Simulation summary

Within DFT (PBEsol), the magnesium cadmium zinc selenide MgCd2ZnSe4 (R3m) is found to have an E_f of -0.73 eV atom⁻¹.
Within PET-MAD-S 1.6 (machine-learned potential), SbB3N4 (Imm2) (remark: doubtful: it includes the strain energy of another functional's geometry) is found to have an E_f of -0.05 eV atom⁻¹.
Within DFT (r2SCAN), the niobium vanadium oxide Nb3VO8 (Cmmm) is found to have an E_f of -2.86 eV atom⁻¹.
Within PET-OMat-S+D3(BJ) (machine-learned potential), Al6Se5S (Cm) is found to have an E_f of -0.69 eV atom⁻¹.
Within DFT (PBEsol), RuPdSn8 intermetallic (I-4c2) is found to have an E_f of -0.21 eV atom⁻¹.
Within PET-MAD-S 1.6 (machine-learned potential), the indium gallium aluminum antimonide InGaAlSb3 (P3m1) is found to have an E_f of -0.23 eV atom⁻¹.
Within DFT-LDA, a 2D form of niobium tin selenide NbSnSe4 is found to have an E_f of -0.47 eV atom⁻¹.
TiZrCN (R3m) was studied in TPSS (remark: doubtful: it includes the strain energy of another functional's geometry), where its E_f equals -1.42 eV atom⁻¹.
Cd2Sn2AsP3 (Pc) was studied in r2SCAN+D3(BJ) (remark: doubtful: it includes the strain energy of another functional's geometry), where its E_f equals -0.14 eV atom⁻¹.
CuAlSiSe4 (Ama2) was studied in DFT (r2SCAN) (remark: doubtful: it includes the strain energy of another functional's geometry), where its E_f equals -0.49 eV atom⁻¹.
the hafnium zirconium tin sulfide HfZrSn2S8 (C2/m) was studied in DFT (r2SCAN), where its E_f equals -1.09 eV atom⁻¹.
the hafnium tantalum titanium silicide HfTaTiSi6 (P2) was studied in MACE-MPA-0 (machine-learned potential), where its E_f equals -0.48 eV atom⁻¹.
the iron nickel chromium oxide Fe3NiCr2O8 (C2/m) was studied in PBE+U, where its E_f equals -1.88 eV atom⁻¹.
the cadmium cobalt oxide CdCoO2 (R3m) was studied in DFT-LDA (remark: not the ground state), where its E_f equals -0.92 eV atom⁻¹.
Experimentally, CoCr2O4 (Fd-3m) has a formation enthalpy of -1430 kJ/mol (298 K, thermochemical tables). Within DFT (PBE), spinel CoCr2O4 (remark: doubtful: it includes the strain energy of another functional's geometry) is found to have an E_f of -1.67 eV atom⁻¹.
Within DFT (r2SCAN), Ge3Si5C4 (Pm) is found to have an E_f of 0.57 eV atom⁻¹.